Computed values

Q: What does MS-PBEl give for NiAl2 (#225)?
A: The density of states within about 0.4 eV of the Fermi level is 0.443 states/eV per atom.

Q: What does LMBJ give for Li2YO6I (#148) (at 8 GPa)?
A: The computed band gap is 5.09 eV.

Task: estimate the r²SCAN result for CsNa2As (#166).
Answer: mean electron effective mass 0.14 electron masses

Q: What does r²SCAN give for ordered ZrNbAl0.75Ga0.25 (#38) (remark: without LO-TO splitting)?
A: The highest zone-center phonon frequency is 334 cm⁻¹.

Task: estimate the PET-MAD-S 1.6 (machine-learned potential) result for Ca6Mg3CdAl2 (I4mm).
Answer: formation energy -0.17 eV per atom

Task: estimate the PBEsol result for ScPd6Sb (P4/mmm).
Answer: density of states within about 0.2 eV of the Fermi level 0.311 states/eV per atom, shear modulus (Hill average) 67.63 GPa, Young's modulus (Hill average) 179.7 GPa, elastic constant C11 283.9 GPa, elastic constant C12 102.5 GPa and elastic constant C13 139.3 GPa

Q: What does PBEsol give for TiNbZn6 (P4/mmm)?
A: The density of states within about 0.2 eV of the Fermi level is 0.556 states/eV per atom, the shear modulus (Hill average) is 65.31 GPa, the Young's modulus (Hill average) is 167.2 GPa, the elastic constant C11 is 178.7 GPa, the elastic constant C12 is 102.5 GPa and the elastic constant C13 is 100.2 GPa.

Task: estimate the mBEEF result for Rh2Zr3Cd (Fmmm).
Answer: computed band gap 0.00 eV

Q: What does r2SCAN+rVV10 give for Zr4In2BO (P-3m1)?
A: The volume is 18.5 Å³ per atom.

Q: What does PET-MAD-S 1.6+D3(BJ) (machine-learned potential) give for PoTeSe4 (P2/m) (remark: without LO-TO splitting)?
A: The highest zone-center phonon frequency is 223 cm⁻¹.

Q: What does HISS give for In2AlAs3 (#156)?
A: The computed smallest direct gap is 1.325 eV.

Q: What does PBEsol give for Cd2V2O7 (#12)?
A: The volume is 14.0 Å³ per atom.
When Cd2V2O7 (P-1) is measured, the volume is 12.79 Å³/atom (296 K, diffraction).